Q: What does r2SCAN meta-GGA give for VRh2Ir (space group Ama2)?
A: The average volume per atom is 13.5 Å³ per atom.

Task: estimate the r2SCAN meta-GGA result for W4Pt (space group R-3m).
Answer: calculated density 19.45 g cm⁻³, mean NN distance 2.650 angstrom, lattice constant a 4.497 angstrom, length of lattice vector c 13.60 angstrom and avg. NN distance at the W site (14 neighbors) 2.927 angstrom

Task: estimate the GW (G0W0@HSE06) result for B-divanadium pentoxide.
Answer: calculated minimum direct band gap 3.042 eV
In experiments on V2O5 (Pmmn), the smallest direct gap is 2.3 eV (powder, diffuse reflectance).

Q: What does HSE06 hybrid DFT give for CsRbAgCl7 (space group I-4m2)?
A: The calculated band gap is 1.69 eV.

Task: estimate the HSE06 hybrid DFT result for NbCo5 (space group P-62m) (remark: doubtful: the cell isn't fully relaxed).
Answer: DOS within ~0.2 eV of EF 0.488 states/eV per atom, spin polarization near EF -30.98 % and largest local magnetic moment (spin contribution) 1.980 μB

Q: What does DFT (PBEsol) give for Bi2InTe2Se2Cl (space group Cm)?
A: The effective mass of electrons is 0.20 m0.

Task: estimate the MACE-MPA-0 (machine-learned potential) result for CsKAsH (space group P3m1) (lattice parameters set to CsKPH values).
Answer: lowest optical phonon frequency at Γ (imaginary shown as negative) 40.48 cm⁻¹

Task: estimate the DFT (PBEsol) result for HfRuCuSi2 (space group I-4m2) (+0.75% biaxial strain parallel to (001)).
Answer: average volume per atom 14.5 Å³ per atom

Task: estimate the SevenNet-l3i5 (machine-learned potential) result for LaCo2B2 (space group Fddd).
Answer: E_f -0.51 eV per atom

Q: What does OFR2 give for La2NiZn (space group Amm2) (at 4.5 GPa)?
A: The calculated band gap is 0.00 eV.

Q: What does r²SCAN+D3(BJ) give for SiTe (silicon monotelluride) (space group Cmc2_1) (-2% biaxial strain parallel to (010))?
A: The average volume per atom is 28.0 Å³ per atom.

Task: estimate the SOGGA result for Sc2ZnIn (space group Fm-3m).
Answer: average volume per atom 19.8 Å³ per atom

Q: What does B1WC give for Cd6TeS4Se (space group Cm)?
A: The calculated band gap is 1.74 eV.

Task: estimate the Stillinger-Weber (force field) result for ordered CdS0.2Te0.8 (space group R3m) ([1-100] axis strained by +1.6%, remaining dimensions unchanged) (remark: without LO-TO splitting).
Answer: highest phonon wavenumber at q = 0 (without LO–TO splitting) 326 cm⁻¹

Q: What does DFT (PBEsol) give for Sc2ZrPdPt2 (space group C2/c) (remark: without LO-TO splitting)?
A: The highest phonon wavenumber at q = 0 (without LO–TO splitting) is 238 cm⁻¹.

Q: What does DFT (PBEsol) give for CuRh2 (space group P-3m1)?
A: The DOS within ~0.2 eV of EF is 1.154 states/eV per atom, the average vF is 3.868 10⁵ m/s, the direction-averaged Drude plasma frequency is 7.033 eV, the in-plane Drude plasma frequency is 7.328 eV, the bare c-axis plasma frequency ωp,c is 6.403 eV and the (ρλ)_avg over directions is 5.616 10⁻¹⁶ Ω m².

Q: What does r²SCAN+SOC give for Ta5Nb3Au2 (space group Amm2)?
A: The DOS within ~0.4 eV of EF is 0.930 states/eV per atom.

Q: What does DFT-LDA give for ordered BCl1.5I1.5 (space group P-6) (remark: doubtful: it relaxed to a cell whose proportions differ from the given one's by over 8%; without LO-TO splitting)?
A: The highest phonon wavenumber at q = 0 (without LO–TO splitting) is 933 cm⁻¹.

Task: estimate the PET-OMAD-S+D3(BJ) (machine-learned potential) result for AuCuIn2Te4 (space group I-42m).
Answer: lowest optical phonon frequency at Γ (imaginary shown as negative) 19.49 cm⁻¹

Q: What does PBEsol+D3 give for Rb3KS2 (space group P-4m2)?
A: The E_f is -1.28 eV per atom.

Q: What does BLYP give for CaPbHf2O6 (space group Imm2)?
A: The hole effective mass (harmonic mean over directions) is 1.847 m0.

Q: What does DFT (PBEsol) give for Na2InGaS4 (space group I-4)?
A: The lowest optical phonon frequency at Γ (imaginary shown as negative) is 82.53 cm⁻¹, the average electronic part of the relative permittivity is 4.691, the directionally averaged long-wavelength refractive index is 2.166 and the birefringence n∥ − n⊥ relative to the optic axis is 0.015.

Task: estimate the r2SCAN meta-GGA result for ordered GaP0.6Sb0.4 (space group R3m) (uniaxial strain ∥ [11-20]: -0.8%).
Answer: lowest optical phonon frequency at Γ (imaginary shown as negative) 38.81 cm⁻¹

Q: What does SevenNet-0 (machine-learned potential) give for Zr4TiMoN6 (space group P3m1)?
A: The average volume per atom is 11.5 Å³ per atom.

Q: What does rVV10 give for Nb3SnS8 (space group P-3m1)?
A: The average volume per atom is 21.6 Å³ per atom.

Q: What does DFT-LDA give for CrB-type NbB (space group Cmcm) (+0.8% biaxial strain in the (001) plane)?
A: The DOS within ~0.2 eV of EF is 0.249 states/eV per atom and the average vF is 5.800 10⁵ m/s.

Task: estimate the HSE06 hybrid DFT result for SrNbOsGa (space group F-43m).
Answer: calculated density 10.12 g cm⁻³, mean NN distance 2.863 angstrom, lattice constant a 6.612 angstrom and avg. NN distance at the Sr site (8 neighbors) 2.863 angstrom

Q: What does rVV10 give for Hg2Ga2S3Te (space group P3m1) (at 1 GPa) (remark: without LO-TO splitting)?
A: The highest phonon wavenumber at q = 0 (without LO–TO splitting) is 220 cm⁻¹.

Q: What does DD-r²SCANH give for InGaAl2N4 (space group I-4) (+1.5% biaxial strain in the (001) plane)?
A: The calculated minimum direct band gap is 3.661 eV.

Task: estimate the PET-OMAD-S (machine-learned potential) result for Ti2VMoN4 (space group P-6m2).
Answer: Hill shear modulus 192.8 GPa, VRH Young's modulus 474.8 GPa, c11 525.8 GPa, c12 131.5 GPa, c13 178.5 GPa and c33 647.1 GPa

Q: What does HSE06 hybrid DFT give for VRuCu2 (space group P4/mmm)?
A: The DOS within ~0.2 eV of EF is 0.522 states/eV per atom, the average vF is 4.269 10⁵ m/s, the Hill shear modulus is 66.40 GPa, the VRH Young's modulus is 180.0 GPa, the c11 is 274.9 GPa and the c12 is 247.8 GPa.

Q: What does r²SCAN+rVV10 give for NiInSn (space group Ima2) (lattice parameters set to AgInSn values)?
A: The DOS within ~0.2 eV of EF is 0.664 states/eV per atom.